First-principles data

Formula, Symmetry, System, Method, Result, measured
CoFePdNi, P2/m, -, r²SCAN, net moment 1.53 μB per atom, "Fe0.25Co0.25Ni0.25Pd0.25 (alloy, Fm-3m): saturation moment per atom 1.478 μB (magnetization isotherm at 50 K)"
ordered Mg0.4Cd0.6S0.2Te0.8, Cm, "Be replacing Mg (BeMg), 1 in 6", r²SCAN, lattice constant a 7.695 Å; lattice constant b 22.39 Å; lattice constant c 4.484 Å; mean distance from the doped site to its nearest neighbour 2.115 Å; change in volume per atom -2.577 %, -